Calculated properties

crystal & space group & system & functional & remark & result & measured \\
\hline
FeCo₃Pd & P2₁/m & - & EAM (force field) & - & bulk modulus B0 166 GPa & - \\
W₅Sn & Cmmm & - & SCAN & doubtful: it includes the strain energy of another functional's geometry & enthalpy of formation 0.36 eV atom⁻¹ & - \\
C₆H₁₂N₃OP & R3m & external pressure of 8 GPa & rVV10 & - & volume per atom 6.4 Å³ per atom & C6H12N3OP (R3m) at ambient pressure: volume 7.89 Å³/atom (diffraction) \\
Rb₃CrO₈ & I4̄2m & - & RS-DDH & - & largest local spin magnetic moment μ_spin 1.479 μB & - \\